{"compound": "delafossite AlAgO₂", "space_group": "R-3m", "system": "Ga_Al, 1 out of 7", "method": "GW (G₀W₀@HSE06)", "calculated largest eigenvalue gap in the neighborhood of the Fermi level [eV]": 3.184, "calculated highest occupied to lowest unoccupied eigenvalue gap [eV]": 3.184, "observed": "undoped AlAgO2 (3-layer polytype, R-3m): band gap = 3.2 eV (powder, diffuse reflectance)"}
{"compound": "tetragonal FeHf₄P", "space_group": "P4/mcc", "system": "C_P, 1 out of 4", "method": "PET-MAD-S 1.6 (machine-learned potential)", "substitution energy [eV]": 2.82}
{"compound": "orthorhombic VNb₄C₂N₃", "space_group": "Amm2", "system": "v_V⁰, simulation box of 50 atoms", "method": "HSE06", "electronic density of states near the Fermi level (within about 0.4 eV) [states/eV per atom]": 0.346}
{"compound": "monoclinic Sn₄GeSi₇", "space_group": "Cm", "system": "V_Si⁰ (site 2 of 7), 36-atom host supercell, chemical potentials taken from the elemental phases", "method": "r2SCAN", "remark": "doubtful: a label or description may not fit the structure that was computed", "E_f [eV]": 1.31}
{"compound": "Ti3V2CN4", "space_group": "I4mm", "system": "neutral N vacancy (site 2 of 4), 50-atom cell", "method": "PBEsol", "electronic density of states near the Fermi level (within about 0.4 eV) [states/eV per atom]": 0.497}
{"compound": "tetragonal Cu₂LuLaO₂Se₂", "space_group": "P4mm", "system": "Sb_Se (site 2 of 2), 1 out of 8", "method": "HSE06", "remark": "doubtful: it includes the strain energy of another functional's geometry", "substitution energy [eV]": 2.42}
{"compound": "tetragonal Sn₆Fe₄Mg(100) surface", "space_group": "I-42m", "system": "9.8 Å slab", "method": "HSE06", "electronic density of states near the Fermi level (within about 0.2 eV) [states/eV per atom]": 0.316, "maximum spin magnetic moment on a single atom [μ_B]": 3.115}
{"compound": "rhombohedral AlCrF₆", "space_group": "R-3", "method": "HSE06", "unit cell dimension a [Å]": 5.054, "c [Å]": 12.84, "crystallographic density Dx [g/cc]": 3.385, "mean nearest-neighbour distance [Å]": 1.818, "min. internuclear distance [Å]": 1.805}
{"compound": "rhombohedral ZnPd₄Sc₂Y", "space_group": "R-3m", "system": "La_Y, 1 out of 4", "method": "HSE06", "electronic density of states near the Fermi level (within about 0.4 eV) [states/eV per atom]": 0.504}
{"compound": "ScZnCrO4", "space_group": "Imma", "system": "neutral Zn-on-Cr antisite, 28-atom cell, from the pure elements", "method": "r2SCAN", "E_f [eV]": 3.13}
{"compound": "tetragonal Zn₃IrSc₄", "space_group": "P4/mmm", "system": "V_Ir⁰, 32-atom host supercell, chemical potentials taken from the elemental phases", "method": "HSE06", "remark": "doubtful: it includes the strain energy of another functional's geometry", "E_f [eV]": 3.17}
{"compound": "rhombohedral Ni₄MgP₂(11-20) surface", "space_group": "R-3m", "system": "9.4 Å slab", "method": "HSE12", "remark": "doubtful: it includes the strain energy of another functional's geometry", "surface energy [J m-2]": 1.48}
{"compound": "tetragonal GaNb₄Ge", "space_group": "P4/mcc", "method": "optB88-vdW", "electronic density of states near the Fermi level (within about 0.4 eV) [states/eV per atom]": 0.718}
{"compound": "orthorhombic Cs₄N₆BrCl", "space_group": "Cmmm", "method": "HSE06", "atomic volume [Å3/atom]": 27.9}
{"compound": "AlCuTe₂", "system": "V_Al⁰ in a sheet, simulation box of 36 atoms", "method": "r2SCAN", "vertical height h between the lowest and highest atoms [Å]": 3.433, "mean outward relaxation of the nearest neighbours around the defect [Å]": -0.054, "maximum host-atom displacement Δr_max [Å]": 0.254}
{"compound": "cubic CsBH₄", "space_group": "F-43m", "method": "HLE16", "calculated bandgap [eV]": 7.32}
{"compound": "rhombohedral Al₈MgSr₃", "space_group": "R3m", "system": "Sr_Mg⁰, 48-atom host supercell, chemical potentials taken from the elemental phases", "method": "LAK", "remark": "doubtful: it includes the strain energy of another functional's geometry", "E_f [eV]": -1.16}
{"compound": "trigonal Zn₂HgS₂Se(11-20) surface", "space_group": "P3m1", "system": "6.0 Å slab", "method": "LDA", "valence band maximum below the vacuum level [eV]": 6.01}
{"compound": "Mg4AgGa5", "space_group": "P4/mmm", "system": "(110) surface, 4.2 Å film", "method": "r2SCAN", "mean nearest-neighbour distance [Å]": 2.727, "geometric slab thickness excluding atomic radii [Å]": 2.737, "min. internuclear distance [Å]": 2.565}
{"compound": "A15 BiNb₃", "system": "Ag_Bi, 1 out of 8", "method": "r2SCAN", "substitution energy [eV]": 1.69}
{"compound": "MgCd3Te4", "space_group": "P-43m", "system": "Ga substituting for Cd, 1 in 12", "method": "DD-r2SCANH", "remark": "doubtful", "M_tot per cell [μ_B]": 1}
{"compound": "wolframite-type VInO₄", "method": "PBEsol+DMFT", "maximum dynamically screened moment of a d shell in the paramagnetic state [μ_B]": 0.000, "instantaneous d-shell moment (maximum over sites) [μ_B]": 1.453}
{"compound": "triclinic Ti₄Bi₂O₁₁", "space_group": "P-1", "system": "P_O (site 5 of 6), 1 out of 22", "method": "r2SCAN+D3(BJ)", "M_tot per cell [μ_B]": 1, "maximum spin magnetic moment on a single atom [μ_B]": 0.190}
{"compound": "MnWFeB2", "space_group": "Cmmm", "method": "PBEsol", "magnetic moment [μB/atom]": 0.41}
{"compound": "tetragonal Ir₄ScY₃", "space_group": "P4/mmm", "method": "PET-OMat-S (machine-learned potential)", "bulk modulus [GPa]": 136}
{"compound": "orthorhombic Ir₄MgSr₂Sb₃", "space_group": "C222", "system": "Pt_Ir (site 1 of 3), 1 out of 12", "method": "r2SCAN+SOC", "electronic density of states near the Fermi level (within about 0.4 eV) [states/eV per atom]": 0.510}
{"compound": "Ru4FeIr4", "space_group": "I4/mmm", "system": "(101) surface, 3.4 Å film", "method": "PBEsol+DMFT", "maximum dynamically screened moment of a d shell in the paramagnetic state [μ_B]": 2.577, "instantaneous d-shell moment (maximum over sites) [μ_B]": 2.817}
{"compound": "orthorhombic In₂Te(010) surface", "space_group": "Cmcm", "system": "12.9 Å slab", "method": "r2SCAN", "work function φ [eV]": 4.48}
{"compound": "hexagonal CdO(0001) surface", "space_group": "P6₃/m", "system": "7.4 Å slab", "method": "PBEsol", "calculated direct gap Eg,dir [eV]": 1.257, "observed": "bulk CdO (rocksalt, Fm-3m): smallest direct gap = 2.3 eV (optical band gap)"}
{"compound": "CdHgS2", "space_group": "Pmc21", "system": "(010) surface, 7.2 Å film", "method": "HSE06", "mean nearest-neighbour distance [Å]": 2.467, "geometric slab thickness excluding atomic radii [Å]": 5.255, "min. internuclear distance [Å]": 2.413}
{"compound": "hexagonal Ta₂Ba₄O₉", "space_group": "P6₃/m", "method": "r2SCAN+D3(BJ)-ATM", "ΔEf [eV/atom]": -3.26}
{"compound": "tetragonal CoYSb₂", "space_group": "P4/nmm", "method": "r2SCAN", "electronic density of states near the Fermi level (within about 0.4 eV) [states/eV per atom]": 0.502, "spin polarization near the Fermi level [%]": -15.89, "maximum spin magnetic moment on a single atom [μ_B]": 1.164}